Calculated properties

crystal, space group, system, functional, V/N [A^3/atom], experiment
WMoN2, No. 187, -, r2SCAN, 10.0, -
Cs4IBr3, No. 229, -, PBE, 41.9, -
zinc-blende aluminum arsenide, -, -1.5% isotropic strain within the (001) plane, r2SCAN, 22.5, unstrained AlAs (F-43m): volume = 22.67 Å³/atom (diffraction)
B2 RhAl, Pm-3m, -1% uniaxial strain along [111], r2SCAN, 13.1, -
ε-hafnium dihydride, -, -1.6% isotropic strain within the (001) plane, PBEsol, 8.4, unstrained HfH2 (I4/mmm): volume = 8.77 Å³/atom (diffraction)
AgAuI2, No. 140, -, LDA, 25.1, -
chalcopyrite copper gallium selenide, No. 122, -, PBEsol, 21.5, "volume = 21.76 Å³/atom (293 K, diffraction)"
SrLi, No. 221, -, r2SCAN, 39.0, -
Ti, P6/mmm, -0.5% uniaxial strain along [1-100], PET-OMAD-S (machine-learned potential), 16.4, unstrained Ti (P63/mmc): volume = 17.64 Å³/atom (diffraction)
α-TiAu, -, -, PBEsol, 16.4, TiAu (Pm-3m): volume = 17.23 Å³/atom (diffraction)
C, R-3m, -, optB88-vdW, 9.1, C (Fd-3m): volume = 5.67 Å³/atom (diffraction)
rock-salt hafnium mononitride, -, +2% uniaxial strain parallel to [001], SevenNet-l3i5 (machine-learned potential), 11.8, unstrained HfN (Fm-3m): volume = 11.53 Å³/atom (diffraction)
tin triphosphide (SnP3), No. 166, -, LDA, 19.7, volume = 20.65 Å³/atom (diffraction)
calcium acetylide-I, -, -, optB88-vdW, 15.9, CaC2 (P-1): volume = 16.32 Å³/atom (diffraction)
zinc-blende ZnSe, -, -1% uniaxial strain parallel to [001], PBEsol, 22.3, unstrained ZnSe (F-43m): volume = 22.55 Å³/atom (diffraction)
delta-TiH2, Fm-3m, at 6 GPa, PBE, 6.9, TiH2 (Fm-3m) at ambient pressure: volume = 7.25 Å³/atom (diffraction)
trinickel silicide (Ni3Si), No. 221, 6 GPa, PET-MAD-S 1.6 (machine-learned potential), 10.1, -
In3GaP4, No. 115, -, PBEsol, 24.0, -
Sr2TeSe, No. 123, -, PBE, 34.7, -
CaZn2As2, P-3m1, -, PET-OMAD-S (machine-learned potential), 20.4, volume = 21.03 Å³/atom (diffraction)
MgZn2Se2Te, No. 156, -, PBE, 26.7, -
Li3Sb, Fm-3m, -, revTPSS, 17.1, volume = 17.64 Å³/atom (diffraction)
InScN2, No. 160, -, PBE, 15.3, -
cubic CsO4Cl, -, -, MACE-MPA-0 (machine-learned potential), 22.1, volume = 21.01 Å³/atom (diffraction)
1T-LiTiSe2, P-3m1, -, PBEsol, 17.7, -
Ba2CuO2Cl, No. 166, +1.5% uniaxial strain parallel to [0001], PBEsol, 24.4, unstrained Ba2CuO2Cl (R-3m): volume = 24.99 Å³/atom (diffraction)
Pt2Al3, No. 164, 20 GPa, PBEsol, 14.4, -
cubic indium(III) phosphide, No. 216, 1 GPa, Vashishta (force field), 24.9, InP (F-43m) at ambient pressure: volume = 25.41 Å³/atom (diffraction)
anti-La2O3-type Mg3Sb2, -, -, PET-OMat-S (machine-learned potential), 26.5, volume = 26.18 Å³/atom (diffraction)
SrMg2N2, No. 164, -0.8% uniaxial strain parallel to [11-20], PBEsol, 14.2, -
rock-salt CaSe, Fm-3m, -, PBEsol, 25.2, -
ditantalum silicide (Ta2Si), No. 140, -, PBE, 16.2, -